According to r2SCAN+rVV10, Ta10Te5Se13 (Cm) has an atomic volume of 22 Å3/atom.
At the r2SCAN meta-GGA level, hexagonal Nb4NiSe8 (P63/mmc, no. 194) shows an atomic volume of 20 Å3/atom.
At the r2SCAN+rVV10 level, rhombohedral AsCd2Se2Y (R3m, no. 160) shows an atomic volume of 27 Å3/atom.
According to r2SCAN meta-GGA, cubic As3Sc4 (I-43d, no. 220) has an atomic volume of 20 Å3/atom.
At the r2SCAN meta-GGA level, rhombohedral Al2Na2Pt (R-3m, no. 166) shows an atomic volume of 18 Å3/atom.
According to r2SCAN+rVV10, NiAs-type magnesium telluride (without spin polarization) has an atomic volume of 26 Å3/atom. When MgTe (P63mc) is measured, the volume is 32.42 Å³/atom (diffraction).
According to r2SCAN+rVV10, cubic Cs9SbTe3 (Pm-3m, no. 221) has an atomic volume of 55 Å3/atom.
According to r2SCAN+rVV10, rhombohedral CsSc4SiTe4 (R-3m, no. 166) has an atomic volume of 28 Å3/atom.